Calculated properties

1. Ni10SeS7 in No. 1: r²SCAN V/N 14 Å³ per atom
2. Zn2HgPbTe4 in No. 156: r²SCAN V/N 34 Å³ per atom
3. WZ InP, -1.6% biaxial strain in the (10-10) plane: HSE06 V/N 25 Å³ per atom [expt.: unstrained InP (F-43m): volume 25.27 Å³/atom (diffraction)]
4. PdTeBr in No. 12: r2SCAN+rVV10 V/N 26 Å³ per atom
5. InAlCuAgS4 in No. 82: HSE03 V/N 21 Å³ per atom
6. CoRu2Mo in No. 63: PBEsol V/N 13 Å³ per atom
7. InAu6 in No. 148: HSE06 V/N 18 Å³ per atom
8. WCrB8 in No. 31, at 8 GPa: PBEsol V/N 8 Å³ per atom